Compound & Space group & System & observed & Method & Remark & Result \\
\hline
C$_{4}$H$_{4}$GaI$_{3}$N$_{2}$ & P-1, No. 2 & (001) biaxial strain, ε = -0.8% & C4H4GaI3N2 (P-1): a = 7.149, b = 9.399, c = 9.517 Å (single crystal, 123 K, single-crystal X-ray diffraction, on the paper's own axes) & r2SCAN+D3(BJ) & - & a 7.139 angstrom; unit cell dimension b 9.290 angstrom; lattice constant c 9.478 angstrom; volumetric mass density 3.256 g/cm3; mean nearest-neighbour distance 1.495 angstrom; shortest H–X distance (X in the first shell) 1.082 angstrom \\
MgPRu$_{2}$ & Cmcm, No. 63 & - & - & DFT-r2SCAN & - & a 3.115 angstrom; unit cell dimension b 12.00 angstrom; lattice constant c 6.106 angstrom; volumetric mass density 7.488 g/cm3; mean nearest-neighbour distance 2.393 angstrom \\
NpSi3 & P4/mmm & - & - & DFT-PBEsol & - & a 3.980 angstrom; lattice constant c 3.929 angstrom; volumetric mass density 8.573 g/cm3; mean nearest-neighbour distance 2.796 angstrom \\
Ba$_{3}$Cu$_{4}$Sb$_{4}$ & C2/m, No. 12 & 2 GPa & - & DFT-r2SCAN & - & a 26.63 angstrom; unit cell dimension b 4.564 angstrom; lattice constant c 4.752 angstrom; volumetric mass density 6.735 g/cm3; mean nearest-neighbour distance 2.806 angstrom; shortest Sb–X distance (X in the first shell) 2.552 angstrom \\
Ta3W2Mo3 & Imm2 & -0.5% biaxial strain in the (010) plane & - & DFT-r2SCAN & - & a 3.186 angstrom; unit cell dimension b 4.592 angstrom; lattice constant c 18.00 angstrom; volumetric mass density 15.11 g/cm3; mean nearest-neighbour distance 2.723 angstrom; shortest W–X distance (X in the first shell) 2.679 angstrom \\
Ca$_{2}$GeS$_{4}$ & P2$_{1}$/m, No. 11 & uniaxial [001] strain of -1.2% & unstrained Ca2GeS4 (orthorhombic, Pnma): density = 2.58 g/cm³ & DFT-HSE06 & - & a 6.580 angstrom; unit cell dimension b 6.701 angstrom; lattice constant c 7.646 angstrom; volumetric mass density 2.897 g/cm3; mean nearest-neighbour distance 2.376 angstrom; shortest Ca–X distance (X in the first shell) 2.827 angstrom \\
As$_{2}$BaMnO$_{2}$SrZn$_{2}$ & I4mm, No. 107 & (001) biaxial strain, ε = -0.5% & - & DFT-r2SCAN & - & a 4.159 angstrom; lattice constant c 19.21 angstrom; volumetric mass density 5.921 g/cm3; mean nearest-neighbour distance 2.427 angstrom; shortest Sr–X distance (X in the first shell) 2.617 angstrom; distance from strontium to the furthest atom in its first coordination sphere 2.617 angstrom \\
Y5Ti3N8 & R-3m & +1.6% uniaxial strain along [1-100] & - & DFT-r2SCAN & - & a 6.614 angstrom; lattice constant c 16.07 angstrom; volumetric mass density 5.783 g/cm3; mean nearest-neighbour distance 2.265 angstrom; shortest Y–X distance (X in the first shell) 2.320 angstrom; distance from yttrium to the furthest atom in its first coordination sphere 2.441 angstrom \\
Cs2NaNF6 & Fm-3m & at 9 GPa & - & DFT-HSE06 & - & a 8.190 angstrom; volumetric mass density 5.040 g/cm3; mean nearest-neighbour distance 2.065 angstrom; shortest Cs–X distance (X in the first shell) 2.907 angstrom; distance from cesium to the furthest atom in its first coordination sphere 2.907 angstrom; volumetric strain -14.21 % \\
As$_{5}$B$_{2}$Ga$_{4}$Sb & P3m1, No. 156 & - & - & DFT-r2SCAN & - & a 3.869 angstrom; lattice constant c 19.12 angstrom; volumetric mass density 5.338 g/cm3; mean nearest-neighbour distance 2.295 angstrom \\
Co$_{5}$MnTl$_{6}$ & Cmmm, No. 65 & (001) biaxial strain, ε = -1% & - & DFT-PBEsol & - & a 4.408 angstrom; unit cell dimension b 13.48 angstrom; lattice constant c 6.493 angstrom; volumetric mass density 13.57 g/cm3; mean nearest-neighbour distance 2.707 angstrom; shortest Co–X distance (X in the first shell) 2.667 angstrom \\
Al$_{2}$Ba$_{2}$O$_{5}$ & P4/mmm, No. 123 & 20 GPa & - & DFT-HSE06 & - & a 3.696 angstrom; lattice constant c 7.794 angstrom; volumetric mass density 6.373 g/cm3; mean nearest-neighbour distance 1.999 angstrom \\
AgAu$_{8}$ & I4/mmm, No. 139 & - & - & DFT-r2SCAN & doubtful: the k-mesh, or the interpolation on it, may be too coarse & a 10.48 angstrom; lattice constant c 2.898 angstrom; mean nearest-neighbour distance 2.854 angstrom; shortest Au–X distance (X in the first shell) 2.852 angstrom; distance from gold to the furthest atom in its first coordination sphere 2.898 angstrom \\
As$_{5}$Bi$_{3}$Te$_{6}$ & Pm, No. 6 & (001) biaxial strain, ε = -2% & - & DFT-r2SCAN & - & a 7.077 angstrom; unit cell dimension b 4.100 angstrom; lattice constant c 14.84 angstrom; volumetric mass density 6.933 g/cm3; mean nearest-neighbour distance 2.762 angstrom; shortest Bi–X distance (X in the first shell) 2.766 angstrom \\
NbRu$_{3}$ & I4/mmm, No. 139 & uniaxial [001] strain of -1.2% & - & DFT-r2SCAN & - & a 3.877 angstrom; lattice constant c 7.738 angstrom; volumetric mass density 11.31 g/cm3; mean nearest-neighbour distance 2.739 angstrom; shortest Nb–X distance (X in the first shell) 2.739 angstrom; distance from niobium to the furthest atom in its first coordination sphere 2.741 angstrom \\
CdF$_{6}$Hf & R-3, No. 148 & - & - & DFT-PBEsol & - & a 5.937 angstrom; lattice constant c 14.62 angstrom; volumetric mass density 4.518 g/cm3; mean nearest-neighbour distance 2.030 angstrom \\
GeAs2Te4 & R-3m & R-3m order with 40% unlike pairs & GeAs2Te4 (trigonal, R-3m): a = 4.083, c = 40.38 Å, density = 6.26 g/cm³ (X-ray density) & r2SCAN+rVV10 & - & a 4.095 angstrom; lattice constant c 40.10 angstrom; volumetric mass density 6.269 g/cm3; mean nearest-neighbour distance 2.878 angstrom \\
C$_{3}$Hf$_{2}$OZr$_{2}$ & R-3m, No. 166 & - & - & DFT-r2SCAN & - & a 3.294 angstrom; lattice constant c 32.16 angstrom; volumetric mass density 9.747 g/cm3; mean nearest-neighbour distance 2.287 angstrom; shortest O–X distance (X in the first shell) 2.393 angstrom; distance from oxygen to the furthest atom in its first coordination sphere 2.393 angstrom \\
S$_{2}$Si & P6$_{3}$22, No. 182 & - & S2Si (orthorhombic, Ibam): density = 2.02 g/cm³ & r2SCAN+D3(BJ) & - & a 5.907 angstrom; lattice constant c 11.01 angstrom; volumetric mass density 1.841 g/cm3; mean nearest-neighbour distance 2.115 angstrom; shortest interatomic distance involving Si 2.100 angstrom \\
monoclinic double perovskite CrO$_{6}$SbSr$_{2}$ & C2/m, No. 12 & ferromagnetic alignment & CrO6SbSr2 (C2/m): b = 5.578 Å (295 K, X-ray and neutron powder diffraction, on the paper's own axes) & DFT-PBEsol & - & a 9.620 angstrom; unit cell dimension b 5.546 angstrom; lattice constant c 5.610 angstrom; volumetric mass density 6.073 g/cm3; mean nearest-neighbour distance 2.084 angstrom \\
Hf$_{4}$N & Cmce, No. 64 & - & - & DFT-r2SCAN & - & a 6.368 angstrom; unit cell dimension b 11.24 angstrom; lattice constant c 5.142 angstrom; volumetric mass density 13.13 g/cm3; mean nearest-neighbour distance 2.217 angstrom; shortest N–X distance (X in the first shell) 2.212 angstrom \\
Be$_{2}$Se$_{5}$Zn$_{3}$ & R3m, No. 160 & - & - & DFT-r2SCAN & - & a 3.867 angstrom; lattice constant c 47.59 angstrom; volumetric mass density 4.922 g/cm3; mean nearest-neighbour distance 2.330 angstrom \\
SSe$_{4}$Sn$_{5}$ & C2/m, No. 12 & 3 GPa & - & DFT-PBEsol & - & a 13.62 angstrom; unit cell dimension b 4.116 angstrom; lattice constant c 10.05 angstrom; volumetric mass density 6.366 g/cm3; mean nearest-neighbour distance 2.881 angstrom \\
rock-salt CoO & Fm-3m & - & a = 4.25 Å (rock salt), density = 6.5 g/cm³ (rocksalt) & DFT-PBEsol & not the ground state & a 4.159 angstrom; volumetric mass density 6.918 g/cm3; mean nearest-neighbour distance 2.080 angstrom; shortest Co–X distance (X in the first shell) 2.080 angstrom; distance from cobalt to the furthest atom in its first coordination sphere 2.080 angstrom \\